Task: estimate the r²SCAN result for SnSi3O8 (Cmmm).
Answer: computed Eg 4.2 eV

Q: What does r²SCAN give for CuGdLaO₄ (#63)?
A: The computed Eg is 0.0 eV.
Experiment gives CuGdLaO4 (phase not stated) an optical gap of 1.8 eV (single crystal, in the basal plane, 290 K, charge-transfer gap, taken at optical conductivity peak, reflectivity).

Task: estimate the PBEsol+D3(BJ) result for In₂GaB₃Sb₆ (#156).
Answer: computed Eg 0.0 eV

Task: estimate the GW (G0W0@PBE) result for FeB2 (Pnma) (-1% biaxial strain in the (010) plane).
Answer: computed Eg 0.5 eV

Q: What does HSE06@PBE give for Ga₈SeS₇ (#156) (at 0.5 GPa)?
A: The computed Eg is 2.1 eV.

Q: What does LDA give for GaAlIn₂O₆ (#8) (+1.6% biaxial strain in the (001) plane)?
A: The computed Eg is 1.7 eV.

Task: estimate the AM05 result for Bi₂In₂Ni₃ (#12) (+4.5% biaxial strain in the (100) plane).
Answer: computed Eg 0.0 eV

Task: estimate the mBJ result for CdK₂Se₂O₆ (#166) (-1% biaxial strain in the (0001) plane).
Answer: computed Eg 5.3 eV
As measured, unstrained CdK2Se2O6 (R-3m) has a band gap of 4.77 eV (powder, UV-vis diffuse reflectance).

Q: What does PBEsol+D3 give for C15 Al₂Ca (#227) (at 1 GPa)?
A: The computed Eg is 0.0 eV.

Q: What does GW (G0W0@PBEsol) give for antifluorite lithium selenide?
A: The computed Eg is 4.4 eV.

Task: estimate the PW91 result for Ba₂SeS (#123) (+3.6% biaxial strain in the (001) plane).
Answer: computed Eg 2.0 eV

Q: What does PBE give for inverse spinel cadmium indate (#74) (remark: doubtful: the gap is so narrow that the bands may be crossed or inverted)?
A: The computed Eg is 0.1 eV.

Task: estimate the HSE06@PBE result for ZnMgO₂ (#166) (-1.5% biaxial strain in the (0001) plane).
Answer: computed Eg 4.9 eV
Experimentally, Mg0.5Zn0.5O (alloy) has a band gap of 4.5 eV (film, metastable solid solution).

Task: estimate the HSE06@PBE result for SnGe₂Te₃ (#8) (-3% biaxial strain in the (100) plane, other dimensions held).
Answer: computed Eg 0.2 eV

Task: estimate the PBE result for a freestanding sheet of tungsten diselenide (WSe₂).
Answer: computed Eg 1.6 eV

Task: estimate the PBE result for Zn₅Mg₃S₄Se₄ (#6) (+1.5% uniaxial strain along [010]).
Answer: computed Eg 1.9 eV